Experimentally, MgSiO3 (R-3) has a volume of 8.75 Å³/atom (diffraction). According to PET-OMat-S (machine-learned potential), akimotoite (MgSiO3) has an atomic volume of 9.1 Å³/atom.
According to DFT-PBEsol, Pb5SnS2Te4 [No. 6] (ε_biax = -1.2% in the (100) plane) has a strain energy of 2.060 meV/atom and an average in-plane stress (tensile positive) of -0.918 GPa.
According to DFT-PBEsol, Ga3AlN3P [No. 160] (remark: doubtful: the gap is so narrow that the bands may be inverted) has a harmonic mean of the directional hole effective masses of 0.350 m_e.
According to rVV10, Zr3S5Te [No. 156] (external pressure of 3 GPa) (remark: without LO-TO splitting) has a highest phonon wavenumber at q = 0 (without LO–TO splitting) of 339 1/cm.
At the DFT-PBEsol level, Ca4Pd4MgZn [No. 12] shows a formation energy from the elements of -0.65 eV atom⁻¹.
According to DFT (LDA), TaIrCu [No. 63] has an atomic volume of 14.6 Å³/atom.
According to vdW-DF3-opt1, ZrWS4 [No. 8] has a formation energy from the elements of -1.17 eV atom⁻¹.
At the PET-OMAD-S (machine-learned potential) level, Mg2HfZr3In6 [No. 107] (external pressure of 4.5 GPa) shows a lowest ω_opt(Γ) (< 0 if imaginary) of 53.35 1/cm.
According to DFT-PBEsol, Mg2Pb4Se5Te [No. 156] has a direction-averaged optical dielectric constant of 8.019 and an isotropically averaged refractive index n(λ → ∞) of 2.832.
At the vdW-DF3-opt1 level, In3N2 [R-3m] shows an average DOS within approximately ±0.2 eV of the Fermi level of 0.149 states/eV per atom.
At the DFT-PBEsol level, SrHgSi [P63/mmc] (+0.8% uniaxial strain along [0001]) shows an atomic volume of 25.6 Å³/atom.
At the DFT-PBEsol level, Ta2NbWRu2 [Cmmm] (at 15 GPa) shows an atomic volume of 15.0 Å³/atom.
According to MGGAC, Mg2GeO4 [Fddd] has an electron effective mass of 0.36 m_e.
At the DFT (r2SCAN) level, In2GaAlSe4 [C2] (+1.5% biaxial strain in the (001) plane) (remark: without LO-TO splitting) shows a highest phonon wavenumber at q = 0 (without LO–TO splitting) of 359 1/cm.
At the PET-OMAD-S (machine-learned potential) level, MgZnIn4O8 [F-43m] (-0.75% uniaxial strain along [111]) shows a strain energy of 0.402 meV/atom and a uniaxial tensile stress (negative in compression) of -1.311 GPa.
At the TASK level, NbNi2 [No. 63] shows an average DOS within approximately ±0.4 eV of the Fermi level of 0.548 states/eV per atom.